Computed values

When hexagonal scandium aluminate (space group P6_3/mmc, #194) is calculated with r2SCAN, the heat of formation is -3.56 eV per atom.
When LuPtIn2 (space group Cmcm) is calculated with r2SCAN, the total magnetic moment per atom is 0.00 μB per atom.
When cubic Rb2HgMnF6 (space group Fm-3m, #225) is calculated with r2SCAN+U, the calculated density is 5.34 g/cm3 and the formation energy with respect to competing phases is 53 meV/atom.
When CeVO4 (space group I41/amd) is calculated with PBE, the shear elastic modulus is 40.2 GPa and the Young's modulus is 106 GPa.
We ran r2SCAN+U fit to orders, mean field on rhombohedral nickel trifluoride (space group R-3, #148) (transition: Curie) and found that its TC^MFA (total-energy mapping) is 98 K.
We ran r2SCAN on orthorhombic OsInGa2 (space group Pmn2_1, #31) and found that its total magnetic moment per atom is 0.00 μB per atom.
We ran HSE06 on SrLu2O4 (space group P2/m) and found that its total magnetic moment per atom is 0.00 μB per atom.
When rhombohedral Li3U4O12 (space group R3, #146) is calculated with r2SCAN (remark: the magnetic order is undecided), the maximum local moment m_max is 0.91 Bohr magnetons, the magnetization is 0.05 T and the energy change from FM to the most stable non-FM ordering is -4 meV per magnetic atom.
When monoclinic In2Ti3TeO12 (space group P2, #3) is calculated with r2SCAN, the heat of formation is -2.42 eV per atom.
We ran r2SCAN on Fe6CuGa (space group Fm-3m) and found that its volume is 12.0 Å^3/atom.
When LiCuNiF6 (space group R-3) is calculated with r2SCAN+rVV10, the calculated density is 4.27 g/cm3 and the atomisation energy per atom is 4.02 eV per atom.
When tetragonal NdAuSb2 (space group P4/nmm, #129) is calculated with r2SCAN+rVV10, the calculated density is 9.65 g/cm3, the formation energy with respect to competing phases is 37 meV/atom and the density of states at the Fermi energy is 0.26 per eV per atom.
When hexagonal RbTe (space group P-62m, #189) is calculated with PBE, the heat of formation is -0.85 eV per atom.
When hexagonal TlBiF6 (space group P-6, #174) is calculated with r2SCAN, the shear elastic modulus is 24 GPa and the Young's modulus is 64 GPa.
When Magnéli phase V6O11 is calculated with r2SCANh, the volume is 10.0 Å^3/atom. In the lab, it shows a volume of 10.00 Å³/atom (diffraction).
When triclinic Ba4Fe5O11 (space group P1, #1) is calculated with r2SCAN+U, the total magnetic moment per atom is 0.00 μB per atom.
We ran PBEsol on Cu2Mg3S4 (space group R-3m) and found that its heat of formation is -1.02 eV per atom.
When UPt2Si2 (space group P4/nmm) is calculated with PBE, the total magnetic moment per atom is 0.00 μB per atom.
We ran r2SCAN on orthorhombic Sc4OsC4 (space group Pmmm, #47) and found that its total magnetic moment per atom is 0.11 μB per atom.
We ran r2SCAN on hexagonal KNbS2 (space group P6_3/mmc, #194) and found that its heat of formation is -1.40 eV per atom.
We ran PBE on monoclinic Cs3Rb3Br4Cl2 (space group C2/m, #12) and found that its volume is 44.8 Å^3/atom.
When tetragonal silica (space group I-4m2, #119) is calculated with PBEsol, the heat of formation is -2.83 eV per atom. Experimentally, SiO2 (crII) has a formation enthalpy of -910.7 kJ/mol (298.15 K, crystalline, low-temperature phase).
We ran HSE06 on rhombohedral YInTe2 (space group R-3m, #166) and found that its calculated band gap is 0.23 eV.
When cubic Cs2BaPuO6 (space group Fm-3m, #225) is calculated with HSE06, the calculated Eg^dir is 2.41 eV.
We ran r2SCAN+rVV10 on monoclinic RbBi2F7 (space group C2/m, #12) and found that its heat of formation is -2.72 eV per atom.
We ran r2SCAN on MnFeSn (space group P4/nmm) and found that its volume is 17.3 Å^3/atom.
We ran PBE on tetragonal Ti5SiSb2 (space group I4/mcm, #140) and found that its shear elastic modulus is 67 GPa and its Young's modulus is 169 GPa.
When tetragonal LiEu2MgH6 (space group P4/mmm, #123) is calculated with r2SCAN, the volume is 11.2 Å^3/atom.
When CrTaSiO6 (space group P42nm) is calculated with r2SCAN+U, the volume is 9.8 Å^3/atom.
When tetragonal K5Na3S4 (space group I-42m, #121) is calculated with HSEsol, the volume is 28.8 Å^3/atom.
When orthorhombic Cs3AgPb4 (space group Pmmn, #59) is calculated with r2SCAN, the heat of formation is -0.34 eV per atom.
We ran r2SCAN on orthorhombic La3Sb2Te (space group Immm, #71) and found that its total magnetic moment per atom is 0.00 μB per atom.